First-principles data

[r²SCAN] Cu2NiGe (space group Pmmn), (201) surface, slab: large: Ead of H using r²SCAN = -0.58 eV, Ead of S using r²SCAN = -1.53 eV, r²SCAN adsorption energy difference ΔE_H* − ΔE_S* = 0.95 eV
[r²SCAN+U+rVV10] TaVO5 (space group C2/c): bulk modulus B0 = 60 GPa
[r²SCAN with spin-orbit coupling] Cs2InRhSe2Te2 (space group R-3m, no. 166), temperature: 300, doping: 20: transport effective mass of electrons for n = 10²⁰ cm⁻³ at 300 K = 0.71 mₑ, power factor S²σ at optimal electron doping at 300 K for a relaxation time of 10 fs = 12.5 μW/(cm K²), maximum n-type power factor along the best axis at 300 K (τ = 10 fs) = 18.6 μW/(cm K²), hole conductivity effective mass m*c (p = 10²⁰ cm⁻³, T = 300 K) = 1.28 mₑ, (S²σ)_max for hole doping (CRTA, τ = 10 fs, T = 300 K) = 2.9 μW/(cm K²), maximum p-type power factor along the best axis at 300 K (τ = 10 fs) = 4.3 μW/(cm K²)
[r²SCAN] Sc-Pd-Pt-Sn compound Sc3Pd2Pt6Sn4 (space group R-3m, no. 166), (01-12) slab: surface energy per unit area = 0.95 J/m^2
[HSE] orthorhombic perovskite AlO3Sc: calculated minimum direct band gap = 6.78 eV, density = 4.30 g/cm^3, decomposition energy ΔEd (compound minus competing phases) = 26 meV/atom [experiment: density = 4.28 g/cm³ (perovskite)]
[r²SCAN] Sc-Rh-Sn compound Sc4Rh3Sn (space group P4/mmm, no. 123): cell volume per atom = 18.2 Å3/atom
[r²SCAN] silver scandium telluride (AgSc2Te4) (space group R-3m, no. 166): density = 5.77 g/cm^3, decomposition energy ΔEd (compound minus competing phases) = 91 meV/atom, E_coh = 3.81 eV/atom, electronic DOS g(EF) = 0.40 per eV per atom
[r²SCAN] CsNi2Si2 (space group I4/mmm), face: (0 0 1) (remark: with most of the surface rearranged): average surface energy γ_avg of the Wulff particle = 0.50 J/m^2, flatness of the equilibrium crystal shape = 2.07, elongation of the equilibrium morphology = 1, Wulff crystal sphericity = 0.86, formation energy at a particle size of 5 nm = -0.056 eV/atom, {001} Wulff area fraction = 28 %
[r²SCAN] zirconium niobium selenide (ZrNbSe) (space group P4/nmm, no. 129): net spin moment = 0.00 μ_B/atom
[r²SCAN] B2 CoTi (space group Pm-3m, no. 221), no spin: formation enthalpy = -0.25 eV/atom [experiment: CoTi (Pm-3m): formation enthalpy = -82.6 kJ/mol (298 K, direct synthesis calorimetry)]
[r²SCAN+rVV10] CdLi2Se4Si (space group Pmn2_1, no. 31), (010) slab, against: water: E_vac − E_VBM (semilocal DFT) = 5.91 eV, semilocal EA = 3.44 eV
[HSE] Cd2Na3O6Sb (space group C2/m, no. 12): calculated band gap Eg = 3.15 eV
[r²SCAN+rVV10] potassium tin oxide (K2Sn2O3) (space group P4_2/nnm, no. 134): net spin moment = 0.00 μ_B/atom
[r²SCAN+rVV10] As23MoSe24Te12 (space group P1, no. 1): density = 5.59 g/cm^3, decomposition energy ΔEd (compound minus competing phases) = 21 meV/atom, E_coh = 2.96 eV/atom
[HSE] Mn5Si3 (space group P63/mcm) (remark: the magnetic order is undecided): max. atomic moment = 3.72 μB, net magnetization = 1.76 T, magnetic energy difference ΔE = E_other − EFM (lowest-energy other order) = 12 meV per magnetic atom
[LDA] tantalum molybdenum boride (TaMo2B2) (space group P4/mbm, no. 127): formation enthalpy = -0.50 eV/atom